DFT results

trigonal ordered W0.75Mo0.25S0.75Se1.25 [P3m1, trigonal], -3.6% biaxial strain in the (0001) plane by CHGNet 0.3.0+D3(BJ) (machine-learned potential) => E_strained − E_unstrained 29.87 meV/atom, average in-plane stress (σ_xx + σ_yy)/2 (tensile > 0) -6.651 GPa
orthorhombic MgCd2S3 [Imm2, orthorhombic], on the lattice of MgCd2Se3 by DFT-PBEsol => reciprocal of the direction-averaged inverse hole effective mass 0.422 m0
orthorhombic Fe2RhPd3Ni2 [Pmmm, orthorhombic] by DFT-PBEsol => computed band-gap energy 0.0 eV
hexagonal NaNbO2 [P6_3/mmc, hexagonal] by PET-OMat-S (machine-learned potential) => bulk modulus B_0 137 GPa
trigonal Cu2ZnSnO4 [P-3m1, trigonal], -0.8% biaxial strain in the (0001) plane by DFT-PBE (remark: doubtful: the smearing may have much effect on the result) => mean density of states in a window of roughly ±0.2 eV centred on E_F 0.574 states/eV per atom, largest atomic spin magnetic moment 0.001 Bohr magnetons
rhombohedral VTaC2 [R-3m, rhombohedral] by DFT-PBEsol => mean density of states in a window of roughly ±0.2 eV centred on E_F 0.404 states/eV per atom, Fermi velocity averaged over the Fermi surface 4.956 10⁵ m/s
rhombohedral ScGa2AlO6 [R3, rhombohedral] by DFT-PBE => formation enthalpy -2.5 eV/atom
orthorhombic ordered In0.5Al0.5P0.5Sb0.5 [Pmm2, orthorhombic], -2% uniaxial strain along [001] by rSCAN => computed lowest direct band-gap energy E_dir 0.696 eV
cubic SrTiO3 by LAK => bulk modulus B_0 179 GPa; vs expt.: bulk modulus 174.1 GPa (adiabatic)
orthorhombic ordered LiCaP0.5As0.5 [Pmm2, orthorhombic] by PET-MAD-S 1.6 (machine-learned potential) => formation enthalpy -1.1 eV/atom
tetragonal AlCu [P4/mmm, tetragonal] by DFT (LDA) => mean density of states in a window of roughly ±0.2 eV centred on E_F 0.290 states/eV per atom
CaMgAsCl [Pmm2] by DFT-PBE (remark: doubtful) => G_VRH 25.51 GPa, E_Hill 62.63 GPa, Poisson's ratio (Voigt–Reuss–Hill average) 0.227, longitudinal wave speed c_L in a polycrystal 4.971 km/s, aggregate shear-wave velocity V_S 2.953 km/s, θ_D from the mean sound velocity 333.9 K
trigonal Ga2AlN3 [P3m1, trigonal], +2.25% shear strain between [1-100] and [0001] by PET-OMat-S (machine-learned potential) => E_strained − E_unstrained 1.815 meV/atom, shear stress 2.251 GPa
zinc-blende InSb [F-43m] by WC => mean atomic volume 34 Å³ per atom; vs expt.: volume 33.85 Å³/atom (diffraction)
cubic ordered Mg0.5Cd0.5 [Fd-3m, cubic] by DFT-PBE => min. optical phonon freq. at Γ (imag. as negative) 93.18 cm^-1
monoclinic SrNiSi2O6 [C2/c, monoclinic] by PET-OMat-S (machine-learned potential) => min. optical phonon freq. at Γ (imag. as negative) 39.96 cm^-1
monoclinic ordered SnS1.25Se0.75 [Cm, monoclinic], -1.5% biaxial strain in the (001) plane, other dimensions held by DFT-PBE => electron effective mass m* 0.38 m0
CoNiSi [F-43m] by DFT (LDA) (remark: doubtful) => net magnetization 0.3 μ_B/atom
orthorhombic FeAsCl [Pmn2_1, orthorhombic], at 7.5 GPa by DFT-PBEsol => a-axis lattice constant 3.328 Å, cell parameter along the b axis 5.616 Å, cell length c 4.713 Å, volumetric mass density 6.266 g/cm^3, mean nearest-neighbour distance 2.217 Å, minimum distance from Cl to its nearest neighbors 2.221 Å
Zn2Cl3Br [P3m1] by PET-MAD-S 1.6+D3(BJ) (machine-learned potential) => formation enthalpy -1.3 eV/atom
1T-PdTe2, at 4 GPa by CHGNet 0.3.0 (machine-learned potential) => mean atomic volume 24 Å³ per atom; vs expt.: PdTe2 (P-3m1) at ambient pressure: volume 23.90 Å³/atom (113 K, diffraction)
Cs2NaAuCl6 [I4/mmm], +2.4% biaxial strain in the (110) plane, other dimensions held by PBE+D3(BJ) => E_strained − E_unstrained 3.751 meV/atom, average in-plane stress (σ_xx + σ_yy)/2 (tensile > 0) 0.752 GPa
GaAlN2 [Pmn21], at 4 GPa by SevenNet-l3i5+D3(BJ) (machine-learned potential) => mean atomic volume 11 Å³ per atom
Sc6InN7 [R-3m], -2% biaxial strain in the (0001) plane by DFT-PBEsol => a-axis lattice constant 3.124 Å, cell length c 54.88 Å, volumetric mass density 5.182 g/cm^3, mean nearest-neighbour distance 2.220 Å, minimum distance from In to its nearest neighbors 2.278 Å, largest In–ligand distance in the first coordination shell 2.278 Å
antiperovskite Co3SnC, +2.4% biaxial strain in the (001) plane by DFT-PBEsol => mean density of states in a window of roughly ±0.2 eV centred on E_F 0.811 states/eV per atom, spin polarization near the Fermi level -20.57 %, largest atomic spin magnetic moment 0.646 Bohr magnetons
rhombohedral YBiCr2O6 [R3, rhombohedral], +1.2% biaxial strain in the (0001) plane by BLYP => net magnetization 0.6 μ_B/atom
LaRu3Si2 [P6/mmm], +1.2% biaxial strain in the (0001) plane by DFT-PBEsol => mean atomic volume 16 Å³ per atom; vs expt.: unstrained LaRu3Si2 (P63/m): volume 16.55 Å³/atom (diffraction)
orthorhombic Si2GeO6 [C222, orthorhombic], -2% biaxial strain in the (001) plane by DFT-r2SCAN => computed band-gap energy 5.3 eV
hexagonal Gd2O3 by DFT-PBEsol => mean atomic volume 14 Å³ per atom; vs expt.: Gd2O3 (Ia-3): volume 15.80 Å³/atom (293 K, diffraction)
tetragonal Sr2InSbO6 [P4/mmm, tetragonal], on the lattice of Ba2InSbO6 by DFT-r2SCAN => G_VRH 59.41 GPa, E_Hill 151.9 GPa, elastic constant C11 245.5 GPa, elastic constant C12 65.81 GPa, elastic constant C13 53.32 GPa
trigonal TiCrN [P3m1, trigonal] by PET-OMat-S (machine-learned potential) => min. optical phonon freq. at Γ (imag. as negative) 192.8 cm^-1
AlTaCSi [R3m] by PET-OMat-S (machine-learned potential) => mean atomic volume 13 Å³ per atom